Calculated properties

formula; symmetry; case; functional; remark; result; experiment
beta-gallium(II) telluride; -; two-dimensional crystal, 2 layers thick; PBEsol+D3(BJ); -; electron affinity 3.9 eV; -
InGa₂AlSb₃As; Cm; -; SevenNet-l3i5 (machine-learned potential); -; volume 30 Å³/atom; -
Ga2AlN3; P3m1; neutral Al vacancy (site 1 of 2), 36-atom cell; DFT (PBE); doubtful: the moment doesn't fit the electron count, so bands are partly filled on this k-mesh; "theoretical widest gap near the Fermi level 1.420 eV; theoretical gap between filled and empty levels 0.000 eV"; Ga2AlN3 (alloy, P63mc): band gap = 4.09 eV (film, photoluminescence peak)
Hf₂Ti₂VN₅; Imm2; -; vdW-DF-cx; -; net magnetic moment 0.0 μB/atom; -
AgPb; Pm3̄m; (110) face, film thickness 10.3 Å; r2SCAN meta-GGA; -; work function 4.1 eV; -
hexagonal indium(III) nitride; -; (101̄0) face, film thickness 6.1 Å; HSE06 hybrid DFT; -; electron affinity 4.4 eV; InN (P63mc): electron affinity = 5.8 eV (approximate)
MgSi₂; R3̄m; neutral O interstitial (Oᵢ), 48-atom simulation cell, Mg-rich chemical potentials; revPBE+D3(BJ); doubtful: it includes the strain energy of another functional's geometry; formation energy -4.0 eV; -
Nb₆AsP₅; Imm2; -; DFT (PBE); -; density of states within about 0.4 eV of the Fermi level 0.268 states/eV per atom; -
MnNiP; P6̄2m; Sb substituting for P (SbP) (next to 3 Mn and 6 Ni), 1 of 9 replaced; DFT (PBE); -; "density of states within about 0.4 eV of the Fermi level 0.658 states/eV per atom; spin polarisation near the Fermi level -41.84 %; net spin moment of the cell 21.06 μB; largest spin moment on one atom 2.408 μB"; -
Si₅C; I4̄m2; -; DFT (PBEsol); -; volume 16 Å³/atom; -
Al₂NP; R3m; -; DFT (PBE); -; "lattice constant a 3.481 Å; lattice constant c 17.48 Å; density 2.688 g/cm³; mean distance to the nearest neighbour 2.040 Å; shortest distance between two atoms 1.911 Å"; -
YRh2; Fd-3m; neutral Rh vacancy, 24-atom cell, Rh-rich; PET-OMat-S (machine-learned potential); -; formation energy 2.2 eV; -
θ-Al₂Cu; -; -; DFT (PBEsol); -; density of states within about 0.2 eV of the Fermi level 0.344 states/eV per atom; -
In₄Ga₃P₆As; Cm; Pb substituting for In (PbIn) (site 3 of 4), dopant: Pb, 12.5%; DFT (PBE); -; "theoretical widest gap near the Fermi level 0.283 eV; theoretical gap between filled and empty levels 0.000 eV"; -
ordered GaTe₀.₅Se₀.₅; R3m; two-dimensional crystal, number of layers: 1; optB88-vdW; -; theoretical smallest direct gap 1.219 eV; GaTe0.5Se0.5 (alloy, monoclinic, C2/m): band gap = 1.8 eV (nanostructure, photoluminescence)
monoclinic lanthanum disulphide; -; Sb substituting for S (SbS) (next to 5 La), 1 of 16 replaced; DFT (PBEsol); -; "lattice constant a 8.124 Å; lattice constant b 4.131 Å; lattice constant c 8.159 Å; mean distance from the doped site to its 5 nearest neighbours 3.104 Å; change in volume per atom 2.829 %"; -
Si₂CN₄; Aea2; (100) face, film thickness 13.8 Å; HSE06@PBE; -; theoretical smallest direct gap 5.175 eV; -
Hf₂PtNiGe₂; P4̄m2; -; AM05; -; "theoretical widest gap near the Fermi level 0.258 eV; theoretical gap between filled and empty levels 0.258 eV"; -
2H-tin(IV) sulfide; P3̄m1; two-dimensional crystal, 2 layers thick; rVV10; -; cleavage energy 0.4 J/m2; -
w-aluminium nitride; -; (112̄0) face, film thickness 6.2 Å; DFT-LDA; -; ionization energy 6.1 eV; AlN (P63mc): ionisation energy = 9.5 eV (air-exposed epitaxial film, unchanged after sputter and anneal, synchrotron ARUPS)
Ti3CN2; P-3m1; (10-10) surface, 5.2 Å film; r2SCAN meta-GGA; -; density of states within about 0.2 eV of the Fermi level 0.435 states/eV per atom; -
C40 niobium disilicide; -; -; DFT (PBEsol); -; "lattice constant a 4.769 Å; lattice constant c 6.568 Å; density 5.741 g/cm³; mean distance to the nearest neighbour 2.571 Å; shortest distance between two atoms 2.555 Å"; a = 4.785, c = 6.576 Å (CrSi2 type (C40), X-ray diffraction), density = 5.69 g/cm³
ordered HfS₁.₅Se₀.₅; Cm; -; MACE-MPA-0+D3(BJ) (machine-learned potential); -; bulk modulus 41 GPa; -
α-cobalt metal; P6₃/mmc; substitutional Ag (AgCo), 6.25% Ag doping, -1.2% biaxial strain in the (0001) plane; DFT-LDA; -; "density of states within about 0.4 eV of the Fermi level 1.073 states/eV per atom; spin polarisation near the Fermi level -38.02 %; net spin moment of the cell 22.93 μB; largest spin moment on one atom 1.576 μB"; -